Calculated properties

Formula	Space group	Case	Method	Remark	Result	expt.
Al3InSb4	Pmm2, orthorhombic	uniaxial strain ∥ [100]: +1.6%	r²SCAN	-	longest Al bond length in the first coordination shell 2.706 angstrom; mean transverse normal strain -0.405 %	-
Sn2SiGeO8	I-4m2, tetragonal	-	r²SCAN+D3(BJ)-ATM	-	theoretical energy gap 2.59 eV	-
Ca4LaB3O10	Cm	-	PBEsol	-	V/N 12.7 Å³ per atom	volume = 13.01 Å³/atom (diffraction)
Bi5SbWO12	P1, triclinic	ε_biax = +1.5% in the (010) plane	PBEsol	-	V/N 15.3 Å³ per atom	-
Ga3AgAs2Se2	P-4m2, tetragonal	-	r²SCAN	-	V/N 23.9 Å³ per atom	-
1T-hafnium(IV) selenide	P-3m1, trigonal	under an applied pressure of 3 GPa	LDA+SOC	-	V/N 21.7 Å³ per atom	-
TiZr2VN4	Cmmm, orthorhombic	at the lattice parameters of HfZr2TiN4	r²SCAN	doubtful	near-Fermi-level density of states (DOS, window half-width ≈ 0.2 eV) 0.298 states/eV per atom; spin polarization near EF -52.74 %; highest spin magnetic moment among all atomic sites 2.040 μB	-
VTi3C2Ge2	P3m1, trigonal	-	HSE06	-	formation energy from the elements -0.84 eV per atom	-